First-principles data

VTc₂Ge (Fm3̄m, no. 225) was studied in r2SCAN meta-GGA, where its net magnetization equals 0.00 Bohr magnetons per atom. Within DFT (PBE), Ta₃PdSe (P4/nmm, no. 129) is found to have a net magnetization of 0.00 Bohr magnetons per atom. Within r2SCANh, alpha-NaFeO2 (R-3m) is found to have a net magnetization of 1.25 Bohr magnetons per atom. Experiment gives it a saturation moment per atom of 1.25 μB (in a saturating field, pulsed-field magnetization to 25 T). Within r2SCAN meta-GGA, RbCrMo2O8 (P-3m1) is found to have a net magnetization of 0.00 Bohr magnetons per atom.